First-principles data

| Compound | Space group | System | Method | Result | experimental value |
|---|---|---|---|---|---|
| chalcopyrite SnBeP2 | - | temperature: 300 | DFT-PBEsol | lattice thermal conductivity in its best direction at 300 K by the Boltzmann equation in PBEsol 32.12 W/(m K); mean lattice thermal conductivity with one isotope of each element at 300 K by the Boltzmann equation in PBEsol 35.63 W/(m K); share of the heat-carrying phonons' scattering that is by four-phonon collisions at 300 K by the Boltzmann equation in PBEsol 7.0 %; free path beyond which half of the heat is carried at 300 K by the Boltzmann equation in PBEsol 434.3 nm; lattice thermal conductivity along a at 300 K by the Boltzmann equation in PBEsol 32.12 W/(m K); lattice thermal conductivity along b at 300 K by the Boltzmann equation in PBEsol 32.12 W/(m K) | - |
| MnCo3Ge2 | P-3m1 | (0001) surface | DFT-r2SCAN | surface energy 1.44 J/m2 | - |
| Hf2AcN3 | P-3m1, #164 | - | DFT-r2SCAN | shear modulus 142 GPa; Young's modulus 340 GPa | - |
| ZrSc6S8 | Fm-3m, #225 | - | DFT-r2SCAN | shear modulus 59 GPa; Young's modulus 147 GPa | - |
| CaVSi2O6 | C2/c | - | r2SCAN+U | magnetic moment 0.00 μB/atom | - |
| Cu4Gd3P4O2 | I4/mmm, #139 | - | r2SCAN+U | density 7.27 g/cm³; energy above competing phases -14 meV/atom; states at Fermi level 0.20 per eV per atom | - |
| Hf6C5N | C2/m, #12 | - | DFT-r2SCAN | formation energy -1.27 eV/atom | - |
| Ga3Sc2Y9S21 | R3, #146 | - | DFT-HSE06 | volume 21.4 Å³/atom | - |
| Pd7Fe5 | C2/m, #12 | - | PBEsol, at 300 K with vibrations | volume at 300 K with vibrations by PBEsol 13.66 Å³ per atom | - |
| Al4GaSb5 | Imm2, #44 | - | DFT-r2SCAN | volume 29.3 Å³/atom | - |
| Al2BaSb2O7 | R32, #155 | - | DFT-HSE06 | magnetic moment 0.00 μB/atom | - |
| Sm | Fm-3m | (111) surface | DFT-r2SCAN | surface energy 0.95 J/m2 | - |
| IrCoCa2O6 | P2_1/c, #14 | - | DFT-r2SCAN | formation energy -1.97 eV/atom | - |
| Sc5Al2O2 | Imma | - | DFT-r2SCAN | volume 18.3 Å³/atom | - |
| A15 trivanadium silicide | - | - | DFT-r2SCAN | volume 12.8 Å³/atom | volume 13.30 Å³/atom (diffraction) |
| CoCu2SiO5 | C2/c, #15 | - | r2SCAN+U | volume 10.7 Å³/atom | - |
| CuCd2GaTe4 | I-4 | temperature: 300, grain: 20 | Boltzmann equation in r2SCAN | mean lattice thermal conductivity at 300 K by the Boltzmann equation in r2SCAN 4.82 W/(m K); lattice thermal conductivity in its worst direction at 300 K by the Boltzmann equation in r2SCAN 4.53 W/(m K); ratio of the best direction's lattice thermal conductivity to the worst's at 300 K by the Boltzmann equation in r2SCAN 1.09; mean width of the phonons, as a share of their frequency, at 300 K by the Boltzmann equation in r2SCAN 1.69 %; share of the lattice thermal conductivity that is tunnelling between modes at 300 K by the Boltzmann equation in r2SCAN 1.95 %; mean lattice thermal conductivity in r2SCAN at 300 K in grains of 20 nm 1.2 W/(m K) | - |
| CdMg3S4 | P-43m, #215 | - | DFT-HSE06 | computed least direct gap 3.77 eV; density 2.79 g/cm³; energy above competing phases 17 meV/atom | - |
| NiUGe | Pnma, #62 | - | r2SCAN, for the best-conducting or the mean polarisation | energy of the lowest plasmon for the best-conducting or the mean polarisation 15.87 eV | - |
| SrNH | Pnma | - | DFT-HSE06 | computed band gap 3.14 eV | - |
| W3Ta(010) surface | Immm, #71 | - | DFT-r2SCAN | surface energy 3.37 J/m2 | - |
| chalcopyrite SnBeAs2 | - | - | PBEsol, with HSE06's band energies | weighted electron mobility, the mobility times the density-of-states mass to the power 3/2 190 cm²/(V s); weighted hole mobility, the mobility times the density-of-states mass to the power 3/2 120 cm²/(V s); hole mobility in the basal plane, where the crystal is tetragonal, trigonal or hexagonal 810 cm²/(V s); electron mobility along c, where the crystal is tetragonal, trigonal or hexagonal 82 cm²/(V s); ambipolar mobility 460 cm²/(V s) | - |
| ZrS5 | Cmcm | - | vdW-DF3-opt2 | density 3.16 g/cm³; energy above competing phases 131 meV/atom; states at Fermi level 0.01 per eV per atom | - |
| Cu8Ga | I4/mmm | - | DFT-r2SCAN | shear modulus 52 GPa; Young's modulus 141 GPa | - |